| Formula | Symmetry | Functional | Result | observed |
|---|---|---|---|---|
| MgHf2Zr3 | P4/mmm | r2SCAN | shear elastic modulus 38.6 GPa; E-modulus 99.1 GPa; Poisson's coefficient ν 0.29; volumetric mass density 7.88 g/cc; modulus of hydrostatic compression 74.8 GPa; AU 2.1 | - |
| ZnPt2Mn | I4/mmm, tetragonal | r2SCAN | volume per atom 14.4 Å3/atom | - |
| InY2CsSe4 | P-6m2, hexagonal | r2SCAN+rVV10 | me* (∥ ab) 0.49 m0; electron mass parallel to the c-axis 35 m0 | - |
| MgPdGa6 | C2/m | r2SCAN | palladium 4d density of states at the Fermi energy per eV per palladium atom 0.13; gallium 4s density of states at the Fermi energy per eV per gallium atom 0.076; gallium 4p density of states at the Fermi energy per eV per gallium atom 0.27 | - |
| Ba2SbAs2 | P4/mbm, tetragonal | r2SCAN+rVV10 | heat of formation -1.03 eV/atom | - |
| CaSnP2O8 | C2/c, monoclinic | r2SCAN | calculated minimum direct band gap 4.67 eV; calculated Eg^SOC 4.48 eV | - |
| Ta2Nb2Mo3 | R-3m | r2SCAN | volume per atom 16.8 Å3/atom | - |
| ScY2CSb | P4/mmm, tetragonal | r2SCAN | CIELAB lightness L* 64; color coordinate a* 5; CIELAB b* (+ yellow, − blue) 3; CIELAB chroma C* 6 | - |
| PtNa2H6 | Fm-3m, cubic | HSE06 | calculated minimum direct band gap 5.45 eV; calculated Eg^SOC 4.46 eV; calculated minimum vertical band gap in the presence of SOC 5.28 eV | - |
| SmRb3P2S8 | P2_1, monoclinic | r2SCAN+rVV10 | dNN(P–S) 2.01 angstrom; dNN(Sm–S) 2.85 angstrom; dNN(Rb–S) 3.27 angstrom | - |
| C5H5CoN7O2 | P2_1/c, monoclinic | r2SCAN+rVV10 | volume per atom 10.1 Å3/atom | volume 10.47 Å³/atom (293 K, diffraction) |
| InSbCl6 | P3, trigonal | HSE06 | calculated minimum direct band gap 3.92 eV; calculated Eg^SOC 3.66 eV; calculated minimum vertical band gap in the presence of SOC 3.75 eV | - |
| Sr2AsH | P2_1/c, monoclinic | r2SCAN+rVV10 | H NQCC (absolute value) 0.0067 MHz; highest-frequency H NQR line 0.0065 MHz | - |
| C7H5FeNO5 | P2_1/c, monoclinic | r2SCAN+rVV10 | 2p-projected electron count per N site in the occupied bands 3.3; occupied N 2p band centre relative to the VBM -6.29 eV; 1s-projected electron count per H site in the occupied bands 0.5; occupied H 1s band centre relative to the VBM -8.33 eV; 3d-projected electron count per Fe site in the occupied bands 6.1; occupied Fe 3d band centre relative to the VBM -3.59 eV | - |
| Pd2Rh3La | P6/mmm, hexagonal | r2SCAN | imaginary part of the dielectric constant due to interband transitions at 3 eV 12; imaginary part of the dielectric constant due to interband transitions at 5 eV 7.2 | - |
| NiCuS2 | I-42d, tetragonal | r2SCAN | dNN(Ni–S) 2.19 angstrom; dNN(Cu–S) 2.26 angstrom | - |
| MgCaSrAs2 | Cmc2_1, orthorhombic | r2SCAN+rVV10 | bulk modulus B0 46 GPa | - |
| In5Rh6Nb | Cmmm, orthorhombic | r2SCAN | imaginary part of the dielectric constant due to interband transitions at 0.5 eV 29; imaginary part of the dielectric constant due to interband transitions at 0.75 eV 18; imaginary part of the dielectric constant due to interband transitions at 1 eV 27; imaginary part of the dielectric constant due to interband transitions at 1.25 eV 30; imaginary part of the dielectric constant due to interband transitions at 1.5 eV 24; imaginary part of the dielectric constant due to interband transitions at 2 eV 27 | - |
| Y2Si | P-62m, hexagonal | r2SCAN | mean Y Bader volume 19.6 Å3; mean Si Bader volume 37.0 Å3 | - |
| Sr5CaSb4 | C2/m | r2SCAN+rVV10 | conduction-band effective mass 0.53 m0 | - |
| Zn2AuAg2Cu2 | C2/m, monoclinic | r2SCAN | bulk modulus B0 124 GPa | - |
| NiCo3La2P4 | P-4m2, tetragonal | r2SCAN | 5d-projected electron count per La site in the occupied bands 2.4; 4f-projected electron count per La site in the occupied bands 0.2; centre of gravity of the occupied La 4f states with respect to the Fermi energy -2.02 eV; 3d-projected electron count per Co site in the occupied bands 7.9; centre of gravity of the occupied Co 3d states with respect to the Fermi energy -1.90 eV; 3d-projected electron count per Ni site in the occupied bands 8.8 | - |
| Zr3Sr5F22 | P2_12_12, orthorhombic | r2SCAN shifted to the HSE06 gap | long-wavelength limit of the optical refractive index n∞ 1.54; high-frequency dielectric constant 2.36; refractive index at 589 nm 1.54; long-wavelength birefringence 0.030; birefringence at 589 nm 0.031; constringence 91 | - |
| ZnCd2Te2Se | Cmc2_1, orthorhombic | r2SCAN+rVV10 | elastic modulus c44 14.0 GPa; elastic modulus c55 14.1 GPa; elastic modulus c66 16.0 GPa | - |